Calculated properties

PET-OMAD-S (machine-learned potential) gives CaCd2Sb2 (#164) (remark: without LO-TO splitting) a highest phonon wavenumber at q = 0 (without LO–TO splitting) of 166 cm^-1.
DFT-LDA predicts that rock-salt InN (#225) (remark: without LO-TO splitting) has a highest phonon wavenumber at q = 0 (without LO–TO splitting) of 289 cm^-1. Experiment gives InN (F-43m) a highest zone-centre phonon of 457 cm⁻¹ (film, Raman scattering).
GGA-PBEsol gives W2MoSi6 (#21) (+0.5% biaxial strain in the (001) plane) (remark: without LO-TO splitting) a highest phonon wavenumber at q = 0 (without LO–TO splitting) of 421 cm^-1.
MACE-MPA-0 (machine-learned potential) predicts that SiGe (Ama2) (+2% uniaxial strain along [010], other dimensions held) (remark: without LO-TO splitting) has a highest phonon wavenumber at q = 0 (without LO–TO splitting) of 384 cm^-1. When Si0.5Ge0.5 (diamond-type random alloy, Fd-3m) is measured, the highest zone-centre phonon is 490 cm⁻¹ (film, 300 K, Raman scattering).
bond-order (force field) predicts that wurtzite CdSe (#186) (-1.6% biaxial strain in the (0001) plane) (remark: without LO-TO splitting) has a highest phonon wavenumber at q = 0 (without LO–TO splitting) of 234 cm^-1.
GGA-PBE gives cassiterite (SnO2) (remark: without LO-TO splitting) a highest phonon wavenumber at q = 0 (without LO–TO splitting) of 707 cm^-1. In experiments on it, the highest zone-centre phonon is 776 cm⁻¹ (rutile, B2g Raman).
MACE-MPA-0 (machine-learned potential) predicts that SrAg4PbO4 (#5) (remark: without LO-TO splitting) has a highest phonon wavenumber at q = 0 (without LO–TO splitting) of 450 cm^-1.
PET-OMat-S (machine-learned potential) gives Sc3SnGe (#221) (remark: without LO-TO splitting) a highest phonon wavenumber at q = 0 (without LO–TO splitting) of 386 cm^-1.